1. ZrSn3O8 (space group I-42m): DFT-PBE (remark: doubtful: the cell and its end members may not have kept one structure) enthalpy of mixing ΔH_mix from the P42/nmc end members SnO2 and ZrO2 -7.123 meV atom⁻¹
2. TiNiGe (space group Pnma): DFT-PBEsol E_form -0.75 eV per atom
3. half-Heusler ScPtSb, neutral scandium-site vacancy (V_Sc), pure-element reservoirs, 24-atom supercell: SevenNet-0 (machine-learned potential) defect formation energy 3.06 eV
4. Ca2Si (space group Fm-3m): DFT (LDA) longitudinal acoustic velocity (polycrystalline average) 6.118 km s⁻¹, polycrystalline transverse sound velocity 3.581 km s⁻¹, θD^el 383.8 K
5. ordered Hf0.5Ti0.5O2(100) surface (space group Pmn2_1), 5.8 Å thick: DFT-PBEsol ⟨dNN⟩ 1.838 Å, distance between the top and bottom atomic planes of the slab 5.167 Å, minimum atomic pair distance r_min 1.802 Å
6. FeVO4 (space group Cmcm): DFT-PBE (remark: not the ground state) largest local spin magnetic moment μ_spin 3.980 μB [expt.: FeVO4 (P-1): ordered moment = 4.51 μB (for Fe, the largest of three sites, along the ellipse's major axis, at 2 K, by neutron diffraction)]
7. W3SeS5, freestanding sheet: DFT (LDA) (remark: doubtful: it includes the strain energy of another functional's geometry) E_form -0.93 eV per atom
8. ordered Ga0.5Al0.5P(010) surface (space group Pmc2_1), 20.0 Å thick: PW91 VBM depth below vacuum 5.47 eV